First-principles data

When Al1 As1 Ga2 S3 in Cm is calculated with LDA+SOC, the hole effective mass (harmonic mean over directions) is 0.528 mₑ. When B20 RuGe in P213 (+0.5% uniaxial strain along [110]) is calculated with r2SCAN, the mean atomic volume is 14.3 Å³/atom. We ran HSE06 on half-Heusler ErPtBi ((001) biaxial strain, ε = -2%) and found that its computed band gap is 0.00 eV. When Br1 Ca3 Cl5 in Amm2 is calculated with DD-RSH-CAM, the computed direct gap E$_{g}$,dir is 7.915 eV. When NaPt2Se3 in R-3m is calculated with vdW-DF2, the mean atomic volume is 25.3 Å³/atom. Experiment gives ZrO2 (P21/c) a volume of 11.72 Å³/atom (diffraction). When baddeleyite (ZrO$_{2}$) is calculated with MACE-MPA-0 (machine-learned potential), the mean atomic volume is 12.3 Å³/atom. We ran PET-OMat-S (machine-learned potential) on TaCoCuAl in Pmm2 and found that its min. optical phonon freq. at Γ (imag. as negative) is 86.42 1/cm. We ran HSE12 on BaSrCrTaO6 in F-43m (at 6 GPa) (remark: not the ground state) and found that its min. optical phonon freq. at Γ (imag. as negative) is 84.55 1/cm. When Cs2 Hg1 P2 Rb2 in R$\bar{3}$m is calculated with PET-MAD-S 1.6+D3(BJ) (machine-learned potential), the K$_{0}$ is 15 GPa. When Au1 Pd3 in R$\bar{3}$m is calculated with EAM (force field), the mean atomic volume is 15.3 Å³/atom. When GeS2 in P3121 (+1.5% biaxial strain in the (0001) plane) is calculated with PBEsol, the min. optical phonon freq. at Γ (imag. as negative) is 40.09 1/cm. When K2 Li2 Se4 Ti1 in C222 is calculated with SCAN+rVV10 (remark: doubtful), the electron effective mass is 1.63 mₑ.